DFT results

compound  space group  case  functional  remark  volume [Å³ per atom]  observed
rhombohedral InGaO3  R-3  -1.6% uniaxial strain along [1-100]  PET-OMat-S (machine-learned potential)  -  11.6  unstrained InGaO3 (P63/mmc): volume = 11.42 Å³/atom (diffraction)
tetragonal BaCaRuO4  I4mm  -  CHGNet 0.3.0 (machine-learned potential)  -  14.6  -
trigonal Sn6O  P-31m  -  GFN1-xTB (tight binding)  doubtful: it relaxed to a cell whose proportions differ from the given one's by over 8%  18.1  -
orthorhombic Ru3IrO8  Cmmm  +1% biaxial strain in the (010) plane  DFT-r2SCAN  -  10.7  -
CaCuP  P63/mmc  -0.75% biaxial strain in the (0001) plane  DFT-r2SCAN  -  18.2  -
hexagonal ScFeGe  P-62m  -  PET-OMat-S (machine-learned potential)  -  16.0  -
TiO2-II  Pbcn  -0.75% biaxial strain in the (100) plane  Buckingham (force field)  -  9.9  unstrained TiO2 (P42/mnm): volume = 10.41 Å³/atom (diffraction)
orthorhombic Sr2HfTiO6  Amm2  -  DFT (LDA)  -  12.6  -
monoclinic Au2Ni3Sn2  Cm  -  PET-OMat-S (machine-learned potential)  -  16.9  -
rhombohedral Hf2ZrCN  R3m  -  DFT-PBEsol  -  14.4  -
antifluorite Na2S  -  -0.8% biaxial strain in the (001) plane  RPBE  -  24.9  unstrained Na2S (Fm-3m): volume = 23.39 Å³/atom (diffraction)
monoclinic FeCo2  C2/m  +1.5% biaxial strain in the (001) plane  DFT-PBEsol  -  10.8  -
rhombohedral PdCoOSe  R3m  -  DFT-PBE  -  14.5  -
tetragonal Sc2AlN3  I-4m2  -  DFT-PBE  -  13.3  -
SnPbZr2O6  P4/mmm  -  DFT-PBE  -  14.6  -
2H-SiC  -  +0.5% uniaxial strain along [0001]  DFT-PBE  -  10.5  unstrained SiC (P63mc): volume = 10.34 Å³/atom (diffraction)